compound; symmetry; system; theory; remark; result; experiment
Sr2Ca2Bi2O; Imm2; (100) surface, 9.6 Å film; PBEsol; -; "mean nearest-neighbour distance 2.694 Å; slab thickness between the outermost nuclei 7.488 Å; smallest interatomic separation 2.219 Å"; -
Sc-Ta-Mn-Co compound ScTaMnCo; No. 99; -; PBEsol; -; B0 176 GPa; -
Pb3Cd2SeTe4; No. 166; -; PBE; doubtful: so small a gap may close between the k-points; calculated Eg 0.07 eV; -
GaTeCl; No. 58; -; r2SCAN+D3(BJ); -; "a 5.849 Å; b-axis length 14.43 Å; c-axis lattice parameter 4.089 Å; ρ_calc 4.480 g/cc; mean nearest-neighbour distance 2.335 Å; mean interlayer distance 7.214 Å"; "a = 5.852, b = 14.466, c = 4.082 Å (diffraction, on the paper's own axes); GaTeCl (phase not stated): density = 4.17 g/cm³"
magnesium zinc oxide MgZnO2; No. 166; V_Zn^0 center, 28-atom cell, μi = μi(pure element); SevenNet-l3i5 (machine-learned potential); -; defect formation energy 4.20 eV; -
CrAsSe4; No. 10; -; rev-vdW-DF2; -; mean interlayer distance 5.486 Å; -
HfZrN2; P4/mmm; -; PBEsol; -; "near-Fermi-level density of states (DOS, window half-width ≈ 0.4 eV) 0.311 states/eV per atom; ΔH_mix relative to HfN (Fm-3m) and ZrN (Fm-3m) 0.489 meV atom⁻¹"; -
K2PbSiTe4; No. 12; Al_Si center, dopant: Al, 25%; PW91; -; near-Fermi-level density of states (DOS, window half-width ≈ 0.4 eV) 0.480 states/eV per atom; -
Cs2PtCl3F3; No. 42; V_Cl^0 center (site 2 of 2), 36-atom supercell; PBE0; -; "calculated max. energy gap near EF 3.805 eV; calculated HOMO-LUMO gap 3.805 eV; total magnetization of the cell 1 Bohr magnetons; maximum local spin moment 0.617 Bohr magnetons"; -
Y4TaSbNb2O16; No. 5; -; PBEsol; -; "ρ_calc 6.283 g/cc; mean nearest-neighbour distance 1.967 Å; a 7.670 Å; b-axis length 10.89 Å; c-axis lattice parameter 6.968 Å; β (conventional cell) 92.89 °"; -
molybdenum nitride MoN; No. 194; S_N center, sublattice concentration 1/16; PBEsol; -; substitutional energy 2.09 eV; -
calcium molybdenum tungsten oxide Ca2MoWO8; No. 82; -; r2SCAN; doubtful; effective mass of electrons 4.75 m₀; -